Calculations on Cu₄Ag₃In₃Sn₂ [R3m] with r²SCAN yield a density of states within about 0.4 eV of the Fermi level of 0.329 states/eV per atom.

With r²SCAN, we obtain for lanthanum yttriate [R3̄] (R3̄-ordered, unlike-pair fraction 61%) a volume of 16 Å³ per atom.

When ZnTe (cubic, F-43m) at ambient pressure is measured, the electron mass is 0.122 m_e. With GLLB-SC, we obtain for zinc telluride [P6₄22] (under an applied pressure of 6 GPa) a mean electron effective mass of 0.23 electron masses.

With MS-PBEl, we obtain for Zr₄MoN₄ [I4/m] (+1.5% equibiaxial strain in (001)) a density of states within about 0.2 eV of the Fermi level of 0.269 states/eV per atom, an energy relative to the unstrained cell of 9.224 meV/atom and a mean in-plane stress, positive in tension of 7.840 GPa.

Experimentally, unstrained TeVO4 (P21/c) has a volume of 12.78 Å³/atom (diffraction). With GGA-PBEsol, we obtain for alpha-TeVO₄ (+1.5% equibiaxial strain in (100)) a volume of 12 Å³ per atom.

With LAK, we obtain for SnPtS₄ [Pma2] a computed band gap of 2.0 eV.

With PET-MAD-S 1.6 (machine-learned potential), we obtain for Nb₃FeCu [Fmmm] (-2.25% equibiaxial strain in (001)) an energy relative to the unstrained cell of 10.77 meV/atom and a mean in-plane stress, positive in tension of -4.750 GPa.

With BEEF-vdW, we obtain for MgCdPbSnTe₄ [P2/m] (using the MgZnPbSnTe₄ cell parameters) a computed band gap of 0.0 eV.

With PBEsol0, we obtain for ZrSn₃Se₈ [P3̄m1] (shear strain of +1.12% between the [112̄0] and [0001] directions) a computed band gap of 1.5 eV.

With GGA-PBEsol, we obtain for CaRhO [P4₂/mmc] (remark: doubtful) a reflectance at 589 nm of 54.17 %, a refractive index at 589 nm of 1.709 and an extinction coefficient at 589 nm of 2.752.

With r²SCAN, we obtain for Nb₃VAu₂ [P1̄] a formation energy of -0.1 eV per atom.

Calculations on Pb₂CdS₂Se [Imm2] (shear strain of +2.25% between the [001] and [100] directions) with DD-r2SCANH+SOC yield a computed band gap of 0.9 eV.

Measurements on Fe3Pt (Cu3Au (L1_2) type, ordered, Pm-3m) find a saturation moment per atom of 2.2 μB (extrapolated to 0 K, magnetization). Calculations on Fe₃Pt [P2/m] with r²SCAN yield a net magnetic moment of 2.3 μB per atom.

Measurements on BiTe (tsumoite, hexagonal, P-3m1) find a density of 8.16 g/cm³. With r²SCAN, we obtain for BiTe [F-43m] a density of 6.029 g/cm³, a mean distance to the nearest neighbour of 3.111 Å, a lattice constant a of 7.184 Å and a shortest distance from Bi to another atom of 3.111 Å.

Calculations on UNiSb [P6₃/mmc] with LDA yield a formation energy of -0.2 eV per atom.

With r²SCAN, we obtain for Nb2VPd12 [I4/m] a density of states within about 0.4 eV of the Fermi level of 0.808 states/eV per atom.